First-principles data

Experimentally, Se (amorphous) has a Poisson's ratio of 0.33, a longitudinal speed of sound of 1.83 km/s and a transverse speed of sound of 0.96 km/s (290 K). Experimentally, Se (γ) has a Debye temperature of 152 K (calorimetric). Calculations on trigonal selenium [P3_121] with vdW-DF-cx yield an elastic constant C33 of 102.1 GPa, an elastic constant C44 of 40.28 GPa, a Poisson's ratio (Hill average) of 0.233, a longitudinal speed of sound in a polycrystal of 3.298 km/s, a transverse speed of sound in a polycrystal of 1.946 km/s and an elastic Debye temperature of 221.8 K.

With DFT (PBE), we obtain for rhombohedral Hf4S7Se [R3m] an elastic constant C33 of 91.80 GPa, an elastic constant C44 of 26.63 GPa, a Poisson's ratio (Hill average) of 0.221, a longitudinal speed of sound in a polycrystal of 3.678 km/s, a transverse speed of sound in a polycrystal of 2.200 km/s and an elastic Debye temperature of 252.1 K.

Calculations on trigonal lanthanum lutetium oxide [P3m1] with DFT (PBEsol) yield an elastic constant C33 of 158.7 GPa, an elastic constant C44 of 73.48 GPa, a Poisson's ratio (Hill average) of 0.397, a longitudinal speed of sound in a polycrystal of 4.565 km/s, a transverse speed of sound in a polycrystal of 1.885 km/s and an elastic Debye temperature of 262.9 K.

With r²SCAN+rVV10, we obtain for rhombohedral BiLaO3 (bismuth lanthanum oxide) [R3c] (at 5 GPa) an elastic constant C33 of 119.6 GPa, an elastic constant C44 of 19.78 GPa, a Poisson's ratio (Hill average) of 0.401, a longitudinal speed of sound in a polycrystal of 4.003 km/s, a transverse speed of sound in a polycrystal of 1.626 km/s and an elastic Debye temperature of 219.8 K.

With DFT (PBE), we obtain for rhombohedral zinc metastannate [R32] an elastic constant C33 of 230.8 GPa, an elastic constant C44 of 46.80 GPa, a Poisson's ratio (Hill average) of 0.350, a longitudinal speed of sound in a polycrystal of 5.815 km/s, a transverse speed of sound in a polycrystal of 2.791 km/s and an elastic Debye temperature of 409.2 K.

With rev-vdW-DF2, we obtain for hexagonal TaMoS2Se2 [P-6m2] an elastic constant C33 of 55.77 GPa and an elastic constant C44 of 11.42 GPa.

With DFT (LDA), we obtain for trigonal CdZn5Te6 (cadmium zinc telluride) [P3m1] an elastic constant C33 of 106.0 GPa and an elastic constant C44 of 18.80 GPa.

Calculations on trigonal La-Au-Mg-Sn compound La2Au2MgSn [P3m1] with DFT (PBE) yield an elastic constant C33 of 53.86 GPa, an elastic constant C44 of 22.09 GPa, a Poisson's ratio (Hill average) of 0.373, a longitudinal speed of sound in a polycrystal of 2.980 km/s, a transverse speed of sound in a polycrystal of 1.342 km/s and an elastic Debye temperature of 150.7 K.

Calculations on tetragonal Pb2ZrSnO6 (lead zirconium tin oxide) [P4/mmm] with DFT (PBEsol) yield an elastic constant C33 of 302.4 GPa and an elastic constant C44 of 71.03 GPa.

Calculations on trigonal CdZnTe2 (cadmium zinc telluride) [P3m1] with DFT (PBEsol) yield an elastic constant C33 of 86.81 GPa and an elastic constant C44 of 14.63 GPa.

With DFT (PBE), we obtain for hexagonal Be-Zn compound Be5Zn [P6/mmm] an elastic constant C33 of 280.6 GPa, an elastic constant C44 of 104.8 GPa, a Poisson's ratio (Hill average) of 0.157, a longitudinal speed of sound in a polycrystal of 8.497 km/s, a transverse speed of sound in a polycrystal of 5.420 km/s and an elastic Debye temperature of 841.1 K.

With PBE+D3(BJ), we obtain for hexagonal InGaSe2 (indium gallium selenide) [P-6m2] an elastic constant C33 of 35.90 GPa, an elastic constant C44 of 9.08 GPa and a Poisson's ratio (Hill average) of 0.279.

Experimentally, unstrained SnSe2 (1T, CdI2-type, P-3m1) has a Debye temperature of 180 K (powder, calorimetric, low-temperature heat capacity). Calculations on tetragonal tin diselenide [I-42d] (on the lattice of GeSe2) with DFT (PBE) yield an elastic constant C33 of 28.76 GPa, an elastic constant C44 of 18.93 GPa, a Poisson's ratio (Hill average) of 0.349, a longitudinal speed of sound in a polycrystal of 2.441 km/s, a transverse speed of sound in a polycrystal of 1.176 km/s and an elastic Debye temperature of 127.2 K.

Calculations on AlCu2GaO4 [P-3m1] with DFT (PBEsol) yield an elastic constant C33 of 538.9 GPa, an elastic constant C44 of 33.44 GPa, a Poisson's ratio (Hill average) of 0.321, a longitudinal speed of sound in a polycrystal of 6.844 km/s, a transverse speed of sound in a polycrystal of 3.512 km/s and an elastic Debye temperature of 535.9 K.

Calculations on trigonal YLuO3 (yttrium lutetium oxide) [P3m1] with DFT (PBEsol) yield an elastic constant C33 of 192.3 GPa, an elastic constant C44 of 91.68 GPa, a Poisson's ratio (Hill average) of 0.358, a longitudinal speed of sound in a polycrystal of 5.270 km/s, a transverse speed of sound in a polycrystal of 2.480 km/s and an elastic Debye temperature of 356.1 K.

With DFT (PBEsol), we obtain for trigonal BeCdSeTe [P3m1] an elastic constant C33 of 122.8 GPa, an elastic constant C44 of 19.30 GPa, a Poisson's ratio (Hill average) of 0.309, a longitudinal speed of sound in a polycrystal of 3.974 km/s, a transverse speed of sound in a polycrystal of 2.088 km/s and an elastic Debye temperature of 237.8 K.